Computed values

PBEsol+DMFT at 600 K, paramagnetic gives CsLi2FeF6 in Imm2 (double counting: following, kelvin: 600) a largest long-lived local moment of the paramagnet along a single axis from dynamical mean-field theory of 4.8 Bohr magnetons and a largest unscreened (instantaneous) local moment along one axis within DMFT of 4.84 Bohr magnetons.
r2SCAN+U gives Li1 Mn2 O4 in No. 26 a calculated band gap of 0.59 eV. Experiment gives Li1 Mn2 O4 (Fd-3m) a band gap of 1.2 eV.
r2SCAN predicts that O7 V3 in No. 12 has a formation energy of -2.47 eV per atom. Experiment gives O7 V3 (C2/c) a formation enthalpy of -2327.9 kJ/mol (298 K).
r2SCAN predicts that Pd3 Sb4 Tb3 in No. 220 has a formation energy of -1.04 eV per atom.
r2SCAN predicts that Al1 F6 Li1 Mg1 in No. 146 has a K0 of 70 GPa.
HSE06 predicts that Hg2ZnWO6 in R-3 has a calculated band gap of 2.78 eV.
r2SCAN+rVV10 gives As2 O3 in No. 43 a formation energy of -1.28 eV per atom. In experiments on As2 O3 (phase not stated), the formation enthalpy is -157 kcal/mol (298 K).
r2SCAN+U, with Eu²⁺ and U = 5 eV gives C2 Eu1 N2 O2 in No. 43 a lowest-lying empty 4f level position calculated with r2SCAN + Hubbard U of 13.2 eV and an uppermost filled 4f level position calculated with r2SCAN + Hubbard U of 2.4 eV.
r2SCAN gives Zr6Rh2Pd in I4/mcm a density ρ of 7.98 g/cc, a crystal binding energy relative to isolated atoms of 6.01 eV per atom and an electronic DOS g(EF) of 1.211 per eV per atom.
r2SCAN predicts that Ca2Ni2GaSi3 in Amm2 has a formation energy of -0.59 eV per atom.
r2SCAN+rVV10 gives Lu2Se3 in Pbcn a cell volume per atom of 25.8 Å3/atom.
r2SCAN predicts that LaMgSn in Pnma (no spin) has a density ρ of 5.49 g/cc, a crystal binding energy relative to isolated atoms of 3.66 eV per atom and an electronic DOS g(EF) of 0.692 per eV per atom.